First-principles data

formula, symmetry, system, measured, functional, remark, result
CdLiPtTa, F-43m, -, -, rSCAN, -, volume 16 Å3/atom
Ga2Hg2Se3Te, R3m, on the lattice of In2Ga2Se3Te, -, DFT (LDA), -, calculated bandgap energy 0.0 eV
FOP, P21, -, -, r2SCAN+D3(BJ), -, lowest q = 0 optical phonon frequency ν_opt (minus sign if imaginary) 78.91 1/cm
AlBaCa2, P4/mmm, on the lattice of BaCa2Mg, -, r2SCAN+SOC, -, average band velocity magnitude at EF 3.412 10⁵ m/s
NbPt, Pmma, -, "NbPt (phase not stated): band gap = 0 eV (a metal, no gap)", DFT (LDA), -, calculated bandgap energy 0.0 eV
LiNbOsPb, F-43m, -, -, DFT (LDA), -, average electron effective mass 0.39 mₑ
BeCu2F8Mg, P-1, -, -, DFT-HSE06, doubtful: two programs disagree under PBEsol, mean nearest-neighbour (NN) spacing 1.811 Å; b lattice parameter 5.256 Å; length of lattice vector c 5.600 Å
F6NiPd, R-3, -, -, LDA+U, -, largest atomic spin magnetic moment 1.818 Bohr magnetons
B3N2As, I-4m2, +2.25% uniaxial strain along [110], -, DFT-PBEsol, -, volume 8 Å3/atom
NiRh2Zr, P4/mmm, -, -, DFT-HSE06, -, elastic stiffness coefficient c13 163.3 GPa; elastic stiffness coefficient c33 337.7 GPa; elastic stiffness coefficient c44 121.2 GPa; Poisson's ratio (Voigt–Reuss–Hill average) 0.290; aggregate compressional wave velocity VP 5.901 km s⁻¹; isotropic aggregate VS 3.209 km s⁻¹
Ag4AlGa3Sc4, Imm2, -, -, DFT-HSE06, -, density of states within about 0.4 eV of the Fermi energy 0.493 states/eV per atom
Cs2MgSnTe4, I-42m, -, -, rMS-RPBEl, -, volume 44 Å3/atom
In2Pt, I4/mcm, -, -, DFT-HSE06, -, calculated bandgap energy 0.0 eV
Ga4V2Zr, I4/mmm, -, -, SG4, -, E_form -0.5 eV per atom
MoNiRuW, Pmmm, -, -, optPBE-vdW, -, E_form 0.0 eV per atom
Ag2CO3, P21/m, at 2.5 GPa, Ag2CO3 (P21/m) at ambient pressure: volume = 12.57 Å³/atom (diffraction), DFT-r2SCAN, -, volume 12 Å3/atom
BaCdGaGe2, I-4m2, -, -, DFT-HSE06, doubtful: it includes the strain energy of another functional's geometry, E_form -0.3 eV per atom
MgPd5, P-62m, -, -, DFT-r2SCAN, -, density 10.18 g/cc; mean nearest-neighbour (NN) spacing 2.771 Å; lattice parameter a 4.812 Å; length of lattice vector c 4.525 Å; mean distance d_avg of the 12 nearest atoms from the Mg site 2.779 Å
AgAuCdS4Si, I-4, -, -, mBJ, -, average electron effective mass 0.26 mₑ
HfPt4Se9Te, P3m1, +0.8% biaxial strain in the (0001) plane, -, r2SCAN+rVV10+SOC, -, volume 22 Å3/atom
AlBr5H2, P1, -, -, r2SCAN+D3(BJ), without LO-TO splitting, top zone-centre optical mode 2416 1/cm
Pt2S2Se4Zr, C2/m, -, -, HSE06+D3(BJ), without LO-TO splitting, top zone-centre optical mode 328 1/cm
AgO4Ru, I-4, -, -, DFT-PBEsol, doubtful, volume 17 Å3/atom
Mg2NiZn, P4/mmm, -, -, DFT-r2SCAN, -, density 4.690 g/cc; mean nearest-neighbour (NN) spacing 2.710 Å; lattice parameter a 4.339 Å; length of lattice vector c 3.248 Å; mean distance d_avg of the 14 nearest atoms from the Zn site 2.889 Å
Ca2IO6Tl, R3, -, -, DFT-r2SCAN, -, calculated minimum direct energy gap 2.969 eV
ScZn2SbS5O, P1, -, -, AM05, doubtful: it includes the strain energy of another functional's geometry, excess enthalpy over a mechanical mixture of R3 ScZn2SbO6 and R3 ScZn2SbS6 12.15 meV atom⁻¹
silver metagermanate (Ag2GeO3), P212121, -, Ag2GeO3 (phase not stated): band gap = 1.8 eV, DFT-PBEsol, -, calculated bandgap energy 0.2 eV
PtRhSi, F-43m, -, -, DFT-r2SCAN, -, density 12.18 g/cc; mean nearest-neighbour (NN) spacing 2.435 Å; lattice parameter a 5.624 Å; mean distance d_avg of the 4 nearest atoms from the Rh site 2.435 Å
AlAs2Ga3N2, Pmm2, -, -, DFT-r2SCAN, -, volume 16 Å3/atom
SiTiZn2, P4/mmm, -, -, HSEsol, -, calculated bandgap energy 0.0 eV
BiSb3S4F4, Pm, -, -, DFT (LDA), doubtful, mh* (harmonic average over directions) 1.149 mₑ
La2NiSi, R3m, -, -, DFT (LDA), -, density of states within about 0.2 eV of the Fermi energy 0.838 states/eV per atom; average band velocity magnitude at EF 2.979 10⁵ m/s